Calculated properties

Crystal  Symmetry  System  Functional  Result  experiment
monoclinic C10Br8N2  No. 14  at 1 GPa  r²SCAN+D3(BJ)  calculated energy gap 2.48 eV  -
cubic Hf8V3CrIr4  No. 221  -  PBEsol  cell volume per atom 16.8 Å³ per atom  -
monoclinic Y2Pt6Al  No. 12  -  SCAN  density of states within about 0.2 eV of the Fermi energy 0.431 states/eV per atom  -
monoclinic Mo2VSe6  No. 12  -  r²SCAN+rVV10  total magnetic moment per atom 0.09 Bohr magnetons per atom  -
tetragonal Fe2NiPt  No. 123  -  EAM (force field)  wavenumber of the lowest-lying optical phonon at the Brillouin zone centre (negative if imaginary) 140.0 cm^-1  -
tetragonal Li2InICl2  No. 121  -  r2SCAN  cell volume per atom 26.8 Å³ per atom  -
CuIrI6  C2/m  -  SG4  density of states within about 0.2 eV of the Fermi energy 0.747 states/eV per atom  -
monoclinic NiGe2  No. 12  uniaxial [100] strain of -1.5%  PBEsol  cell volume per atom 14.7 Å³ per atom  -
triclinic C6H8N3O5Re  No. 2  at 2 GPa  r²SCAN+D3(BJ)  cell volume per atom 9.1 Å³ per atom  C6H8N3O5Re (P-1) at ambient pressure: volume 10.56 Å³/atom (292 K, diffraction)
HgZn3S3Te  R3m  +0.8% biaxial strain in the (0001) plane  N12  cell volume per atom 22.9 Å³ per atom  -
tetragonal Sc5Ni4Ga  No. 123  -  PET-OMat-S (machine-learned potential)  E_form -0.53 eV/atom  -
ZrS  P4/nmm  +1.5% biaxial strain in the (110) plane  vdW-DF3-opt2  cell volume per atom 18.1 Å³ per atom  unstrained ZrS (P4/nmm): volume 19.88 Å³/atom (diffraction)
YPd5Al4  P4/mmm  on the lattice of ScPd5Al4  PBEsol  single-crystal elastic constant C44 79.67 GPa; Poisson's ratio from the Hill-averaged bulk and shear moduli 0.359; isotropic aggregate V_P 5.497 km s⁻¹; polycrystalline transverse sound velocity 2.576 km s⁻¹; Debye characteristic temperature from elastic data 352.2 K  -
Ta2NbSiC4  P3m1  -  r2SCAN  E_form -0.08 eV/atom  -
tetragonal LiFe2B2  No. 139  -  HISS  density of states within about 0.4 eV of the Fermi energy 0.262 states/eV per atom; maximum local spin moment 2.611 μB  -
orthorhombic Ir2Co3Rh  No. 25  -  r2SCAN  reflectivity at 589 nm 69.30 %; refractive index at a wavelength of 589 nm 3.039; extinction coefficient at 589 nm 4.825; refractive index at a wavelength of 193 nm 1.047; extinction coefficient at 193 nm 1.929  -
tetragonal BaPdGa6  No. 123  (001) plane strained biaxially by +2%  MS2  density of states within about 0.2 eV of the Fermi energy 0.375 states/eV per atom  -
monoclinic Ru2Nb2C3  No. 12  (010) plane strained biaxially by -1%  LDA  density of states within about 0.2 eV of the Fermi energy 0.365 states/eV per atom  -
orthorhombic Fe5Al6  No. 71  (010) plane strained biaxially by +1%  PBEsol  maximum distance from Al to its first-shell neighbors 3.111 angstrom; strain perpendicular to the (010) plane -1.099 %  -
tetragonal W3Pd2  No. 139  (110) plane strained biaxially by +3%  HSE06  density of states within about 0.2 eV of the Fermi energy 0.609 states/eV per atom; ⟨σ_∥⟩ (tension positive) 2.382 GPa  -
tetragonal Nb2Au3  No. 139  -  WC  density of states within about 0.2 eV of the Fermi energy 0.695 states/eV per atom  -
Ca4CdPb2  R-3m  -  PBEsol  E_form -0.53 eV/atom  -
Si2Ge3  R3m  -  GFN1-xTB (tight binding)  cell volume per atom 23.4 Å³ per atom  -
InP  -  -  PBEsol  cell volume per atom 25.3 Å³ per atom  volume 25.27 Å³/atom (diffraction)
hexagonal Ti2HfC  No. 194  -  HSE06  density of states within about 0.2 eV of the Fermi energy 0.428 states/eV per atom; Voigt–Reuss–Hill shear modulus 75.50 GPa; Young's modulus (Voigt–Reuss–Hill average) 192.9 GPa; single-crystal elastic constant C11 278.3 GPa; single-crystal elastic constant C12 123.6 GPa; single-crystal elastic constant C13 65.38 GPa  -
rhombohedral Mg3N2  No. 167  -  PET-OMat-S (machine-learned potential)  cell volume per atom 12.3 Å³ per atom  -
MnNi5  C2/m  -  PBEsol  calculated energy gap 0.00 eV  -
tetragonal HfAg3  No. 129  -  r2SCAN  cell volume per atom 18.6 Å³ per atom  -
orthorhombic Hf4CN3  No. 65  -  revTPSS  density of states within about 0.2 eV of the Fermi energy 0.264 states/eV per atom  -
triclinic FeWO4  No. 2  same cell size and shape as CuWO4  optPBE-vdW  total magnetic moment per atom 0.67 Bohr magnetons per atom  -
monoclinic SnGeSTe  No. 6  uniaxial [010] strain of -3%  r²SCAN0  calculated energy gap 1.31 eV  -
rhombohedral Co2Pt5Ni3Si5  No. 160  -  r2SCAN  cell volume per atom 14.2 Å³ per atom  -